DFT results

Calculations on Zr<sub>2</sub>N<sub>2</sub>O (I4/mmm) (biaxially strained by +3% in the (100) plane) with DSH yield a calculated minimum direct band gap of 3.586 eV.

With rev-vdW-DF2, we obtain for ZrSi4C3Ge2 (Imm2) a formation enthalpy of 0.1 eV/atom.

Calculations on Zn<sub>4</sub>MgS<sub>3</sub>Se<sub>2</sub> (Imm2) with WC yield an effective mass of electrons of 0.15 m0.

Calculations on La3AuN3 (P4/mmm) with MACE-MPA-0 (machine-learned potential) yield a formation enthalpy of -1.2 eV/atom.

With r2SCAN+D3(BJ), we obtain for W3S2Se2Te2 (P3m1) (at 1 GPa) a harmonic mean of the directional hole effective masses of 0.916 m0.

Calculations on CuYO<sub>3</sub> (R-3c) with PBEsol yield a volume per atom of 11 A^3/atom.

Calculations on TaV7 (I4/mmm) with HSE06 yield a volume per atom of 14 A^3/atom.

Calculations on V<sub>2</sub>Nb<sub>5</sub> (R-3m) with PBEsol yield a calculated band gap E<sub>g</sub> of 0.0 eV.

Calculations on C<sub>10</sub>H<sub>7</sub>Cl<sub>2</sub>NO<sub>3</sub>S (P-1) with rVV10 yield a formation enthalpy of -0.3 eV/atom.

With PET-OMat-S (machine-learned potential), we obtain for Mn<sub>2</sub>SiGe (P2<sub>1</sub>) a softest optical mode frequency at q = 0 (negative if unstable) of 137.5 cm-1.

Calculations on BaSi<sub>7</sub>P<sub>10</sub> (P1) (biaxially strained by +1.6% in the (001) plane) with PBEsol (remark: doubtful) yield a harmonic mean of the directional hole effective masses of 1.036 m0.

Calculations on CaAsS<sub>3</sub> (R-3) with rev-vdW-DF2 yield a harmonic mean of the directional hole effective masses of 1.628 m0.

With r2SCAN+D3(BJ)-ATM, we obtain for C22H17N (C2) (at 4 GPa) (remark: doubtful: the cell isn't fully relaxed) a volume per atom of 8 A^3/atom. Experimentally, C22H17N (C2) at ambient pressure has a volume of 9.67 Å³/atom (133 K, diffraction).

With r2SCAN+rVV10, we obtain for PbIn<sub>2</sub>Cl<sub>2</sub>Br<sub>2</sub> (C2/m) ((001) plane strained biaxially by +2.4%, remaining dimensions unchanged) a calculated band gap E<sub>g</sub> of 2.1 eV.

Calculations on Ni<sub>4</sub>Zr<sub>3</sub>Si<sub>3</sub>Ge (Imm2) (biaxially strained by -2% in the (001) plane) with optB86b-vdW yield an electronic density of states near the Fermi level (within about 0.4 eV) of 0.404 states/eV per atom.

With PBEsol, we obtain for Ni<sub>6</sub>PtPd<sub>3</sub> (Pm) (Pm configuration, 54% heteroatomic pairs) an electronic density of states near the Fermi level (within about 0.4 eV) of 1.482 states/eV per atom, a spin polarization ratio near the Fermi energy of -57.96 % and a maximum atom-resolved spin moment of 0.786 Bohr magnetons.